Formula, Space group, Theory, Volume after relaxation with a machine-learning interatomic potential instead of DFT [Å³ per atom], "E_f (MLIP energy and geometry, not DFT-relaxed) [eV per atom]", "Energy relative to competing phases from a machine-learning potential, on a geometry optimized with the potential but not with DFT [meV per atom]", experiment
orthorhombic Zr2HfN4, "Pnma, orthorhombic", "a learned potential, on a structure that the potential relaxed and DFT didn't", 11.99, -1.718, 10, -
MgF2, Fm-3m, "a learned potential, on a structure that the potential relaxed and DFT didn't", 9.76, -3.729, 163, "MgF2 (P42/mnm): volume 10.73 Å³/atom (diffraction), formation enthalpy -1123.4 kJ/mol (298 K)"